DFT results

Formula  Space group  Case  Theory  Result  experiment
gamma-TiCu  P4/nmm  -2.4% biaxial strain in the (100) plane  GAM  min. optical phonon freq. at Γ (imag. as negative) 194.6 cm-1  -
Ga2In2N3As  Pmm2  +3.6% biaxial strain in (010), no Poisson relaxation  r2SCAN  min. optical phonon freq. at Γ (imag. as negative) 67.04 cm-1  -
Cs4HCl2Br  P2/m  -  PET-OMAD-S+D3(BJ) (machine-learned potential)  min. optical phonon freq. at Γ (imag. as negative) 25.64 cm-1  -
Sn2CuNiCo  P3m1  fixed CoNiCuAl2 cell  PET-OMat-S (machine-learned potential)  min. optical phonon freq. at Γ (imag. as negative) 132.5 cm-1  -
BiTi2NaO6  R3  -  r²SCAN+D3(BJ)-ATM  min. optical phonon freq. at Γ (imag. as negative) 96.64 cm-1; average high-frequency dielectric constant 5.973; n∞ (orientational average) 2.444; birefringence (ne − no) -0.204  Na0.5Bi0.5TiO3 (alloy, R3c): refractive index 2.346 (film, at 2066 nm, ellipsometry)
PtTiS4  P-3m1  -  rVV10  min. optical phonon freq. at Γ (imag. as negative) 35.73 cm-1  -
In3Na2Br5  C2/m  -  MACE-MPA-0 (machine-learned potential)  min. optical phonon freq. at Γ (imag. as negative) 31.33 cm-1  -
Ca5Sr3As4  C2  sheared by +3.38% between the [010] and [001] axes  r2SCAN  min. optical phonon freq. at Γ (imag. as negative) 37.87 cm-1  -